DFT results

## HgHF [F-43m, no. 216]
HSE06@PBE results
calculated direct band gap: 2.352 eV

## Sr2RuSnO6 [C2/m, no. 12], +1.5% shear, axes [010] and [001]
DFT (PBEsol) results
average DOS within approximately ±0.2 eV of the Fermi level: 0.489 states/eV per atom
spin polarisation of the electronic states near the Fermi level: -99.28 %
highest spin magnetic moment among all atomic sites: 1.372 Bohr magnetons
ΔE vs. the undeformed cell: 0.407 meV per atom
shear stress σs: 0.654 GPa

## Y2Sc2BN5 [I4/mmm]
PET-MAD-S 1.6 (machine-learned potential) results
average volume per atom: 12.4 Å³/atom

## InAsAlN3 [P21]
PET-OMat-S+D3(BJ) (machine-learned potential) results
lowest q = 0 optical phonon frequency ν_opt (minus sign if imaginary): 61.90 cm⁻¹

## B20 RuGe [P2_13, no. 198], at p = 3 GPa
DFT (PBE) results
average volume per atom: 14.4 Å³/atom

## Pb2ZrTiO6 [P4mm, no. 99], (001) biaxial strain, ε = +0.5%
PET-OMAD-S (machine-learned potential) results
ΔE vs. the undeformed cell: 0.366 meV per atom
average in-plane stress (tensile positive): 0.885 GPa

## Ag2PdSn [Pm, no. 6]
DFT (PBEsol) results
average DOS within approximately ±0.2 eV of the Fermi level: 0.398 states/eV per atom

## CuPt-ordered GaAlAs2, ε_[0001] = -1.5%, uniaxial
DFT (r2SCAN) results
lowest q = 0 optical phonon frequency ν_opt (minus sign if imaginary): 64.74 cm⁻¹

## Ag3In3SnSb [Pm, no. 6]
revPBE results
remark: doubtful: it includes the strain energy of another functional's geometry
E_f: 0.05 eV per atom

## B1 LiH, (001) biaxial strain, ε = -1%
DFT (PBEsol) results
ΔE vs. the undeformed cell: 0.758 meV per atom
average in-plane stress (tensile positive): -1.057 GPa

## Mo4SSeTe6 [Pm, no. 6]
DFT-LDA results
hole effective mass (harmonic mean over directions): 1.448 m0

## Li2BaTa2O7 [I4/mmm, no. 139]
DFT (PBEsol) results
average volume per atom: 12.0 Å³/atom

## LaLuGa2S6 [P4/mmm, no. 123]
SevenNet-l3i5 (machine-learned potential) results
remark: without LO-TO splitting
highest Γ-point phonon frequency: 378 cm⁻¹

## CoPtNi2 [Pmmm, no. 47]
LAK results
average DOS within approximately ±0.2 eV of the Fermi level: 0.755 states/eV per atom
mean Fermi speed: 3.587 10⁵ m/s
spin polarisation of the electronic states near the Fermi level: -65.07 %
highest spin magnetic moment among all atomic sites: 2.053 Bohr magnetons

## InGa4P3As2 [R3m]
MACE-MPA-0+D3(BJ) (machine-learned potential) results
lowest q = 0 optical phonon frequency ν_opt (minus sign if imaginary): 39.81 cm⁻¹

## ZrSe2 [P-3m1], -4.5% uniaxial strain along [11-20], other dimensions held
GFN1-xTB (tight binding) results
remark: doubtful: it relaxed to a cell whose proportions differ from the given one's by over 8%
lowest q = 0 optical phonon frequency ν_opt (minus sign if imaginary): 134.4 cm⁻¹

## PbCaTi2O6 [P4/mmm, no. 123]
PET-MAD-S 1.6 (machine-learned potential) results
average volume per atom: 11.8 Å³/atom

## HfCrO5 [Pm], on the lattice of HfMoO5
DFT (PBE) results
remark: doubtful
average DOS within approximately ±0.2 eV of the Fermi level: 0.255 states/eV per atom

## Hf2VRh [P4/mmm, no. 123], 67% unlike-species pairs, P4/mmm ordering
MACE-MPA-0 (machine-learned potential) results
energy relative to the P4/mmm ordering with 33% unlike pairs: 27.08 meV per atom

## CdZnSe2 [P-4m2, no. 115]
DFT (PBEsol) results
calculated direct band gap: 0.727 eV
expt.: CdZnSe2 (alloy, F-43m): band gap = 2.1 eV (experimental value quoted from Adachi's 2009 compilation)

## TiMo3Co8 [P-4m2, no. 115]
DFT (PBEsol) results
average DOS within approximately ±0.4 eV of the Fermi level: 1.591 states/eV per atom
spin polarisation of the electronic states near the Fermi level: -11.01 %
highest spin magnetic moment among all atomic sites: 0.499 Bohr magnetons

## SiS2 [P4_2/nmc, no. 137]
hybrid DFT (HSE06) results
calculated direct band gap: 2.958 eV

## SnAl2 [Immm, no. 71]
DFT (PBE) results
unit-cell edge length a: 3.075 Å
lattice constant b: 3.964 Å
unit cell dimension c: 10.24 Å
crystallographic density Dx: 4.596 g/cc
average nearest-neighbour interatomic distance: 2.915 Å
shortest center-to-vertex distance in the Al coordination polyhedron: 2.834 Å

## Sn3CdO4 [Amm2, no. 38]
PBE+D3(BJ) results
E_f: -1.22 eV per atom